Simulation summary

[PBEsol] HfTi4N5 (I4/mmm, No. 139): mean density of states in a window of roughly ±0.2 eV centred on EF = 0.407 states/eV per atom, Voigt–Reuss–Hill shear modulus = 188.1 GPa, aggregate Young's modulus Y (VRH) = 463.6 GPa, elastic tensor component C11 = 530.8 GPa, elastic tensor component C12 = 221.5 GPa, elastic tensor component C13 = 126.7 GPa; vs experiment: Ti0.8Hf0.2N (alloy, Fm-3m): Young's modulus = 447 GPa (film, Berkovich nanoindentation)
[HSEsol] Ga3Al5PAs7 (Pm, No. 6), +1.6% uniaxial strain along [001], other dimensions held: computed minimum vertical band gap = 1.751 eV
[rev-vdW-DF2] HgTcF6 (C2/m, No. 12), +2.25% shear strain between [001] and [010]: computed electronic band gap = 0.0 eV
[HSE06] RbCaCl3 (P4/mbm, No. 127): formation energy per atom = -2.4 eV atom⁻¹
[HSE06] Ni2PdAgIn2 (Amm2, No. 38): mean density of states in a window of roughly ±0.2 eV centred on EF = 0.284 states/eV per atom
[MACE-MPA-0 (machine-learned potential)] In3AlAs2Sb2 (P-4m2, No. 115): lowest optical-branch frequency at the BZ center (negative for an imaginary mode) = 41.41 1/cm
[PET-OMat-S (machine-learned potential)] pyrochlore Sc2Si2O7: volume per atom = 9 A^3/atom; vs experiment: Sc2Si2O7 (C2/m): volume = 11.47 Å³/atom (diffraction)
[SevenNet-0 (machine-learned potential)] TaNb4C5 (R-3m, No. 166), at 6 GPa: volume per atom = 11 A^3/atom
[MS-PBEl] In2Te (Fmm2, No. 42), +5.4% shear strain between [100] and [010]: mean density of states in a window of roughly ±0.2 eV centred on EF = 0.318 states/eV per atom, Fermi-surface average of vF = 7.148 10⁵ m/s
[BEEF-vdW] In4NPAs2 (P-4m2, No. 115): bulk elastic modulus = 58 GPa
[r2SCAN] Cd6S2SeTe3 (P3m1, No. 156): calculated density = 5.406 g cm⁻³, ⟨dNN⟩ = 2.663 Å, cell length a = 4.426 Å, cell length c = 21.73 Å, Cd-site bond length averaged over the 4 nearest neighbours = 2.717 Å
[HSE06] WAl5 (R32, No. 155), -1% biaxial strain in the (10-10) plane: volume per atom = 15 A^3/atom